Simulation summary

Task: estimate the PBE result for the magnesium zinc oxide MgZnO2 (P3m1).
Answer: mean atomic volume 12.3 Å3/atom

Task: estimate the PET-OMat-S (machine-learned potential) result for the niobium tungsten silicide NbWSi2 (Pmmm) (pressure: 3 GPa).
Answer: mean atomic volume 15.0 Å3/atom

Q: What does PET-OMat-S (machine-learned potential) give for PbAs2O6 (P-31m)?
A: The mean atomic volume is 13.3 Å3/atom.

Q: What does PBE+D3(BJ) give for Sb4Se3SI4 (Pm) (uniaxially strained by -2% along [100])?
A: The mean atomic volume is 30.0 Å3/atom.

Q: What does optB88-vdW give for AgCu2Ga intermetallic (F-43m)?
A: The mean atomic volume is 14.5 Å3/atom.

Task: estimate the PET-MAD-S 1.6 (machine-learned potential) result for the hafnium zirconium oxide Hf3ZrO8 (P-42m) (uniaxially strained by -0.5% along [001]).
Answer: mean atomic volume 11.1 Å3/atom

Task: estimate the PBEsol result for SnGe3Te4 (Pm).
Answer: mean atomic volume 27.7 Å3/atom

Q: What does r²SCAN give for the hafnium zirconium oxide HfZr3O8 (P-4m2) (uniaxially strained by +1.6% along [110])?
A: The mean atomic volume is 11.3 Å3/atom.

Task: estimate the PBEsol result for AgIn5S8 (F-43m) (-1% biaxial strain in the (001) plane).
Answer: mean atomic volume 22.4 Å3/atom

Q: What does optB86b-vdW give for TiNb intermetallic (Cmmm)?
A: The mean atomic volume is 17.2 Å3/atom.

Q: What does PBE give for Ag5CuIn2 intermetallic (Pmm2) (uniaxially strained by +3% along [010])?
A: The mean atomic volume is 18.4 Å3/atom.

Task: estimate the PBE+U result for the platinum iron oxide PtFe2O4 (Imma).
Answer: mean atomic volume 12.0 Å3/atom

Q: What does SevenNet-0+D3(BJ) (machine-learned potential) give for the zinc tin oxide ZnSnO2 (P4mm) (remark: doubtful: it relaxed to a cell whose proportions differ from the given one's by over 8%)?
A: The mean atomic volume is 15.1 Å3/atom.

Q: What does r²SCAN give for marcasite-type RuAs2 (Pnnm)?
A: The mean atomic volume is 16.9 Å3/atom.
As measured, RuAs2 (Pnnm) has a volume of 16.61 Å³/atom (diffraction).

Q: What does MACE-MPA-0 (machine-learned potential) give for NbRu3O8 (Cmmm)?
A: The mean atomic volume is 11.2 Å3/atom.

Q: What does r²SCAN give for rock-salt InN?
A: The mean atomic volume is 12.6 Å3/atom.
In the lab, InN (P63mc) shows a volume of 15.39 Å³/atom (diffraction).